Calculated properties

[DFT-LDA] WC-type NbN [P-6m2]: mean atomic volume = 10 Å³ per atom; vs expt.: volume 10.44 Å³/atom (diffraction)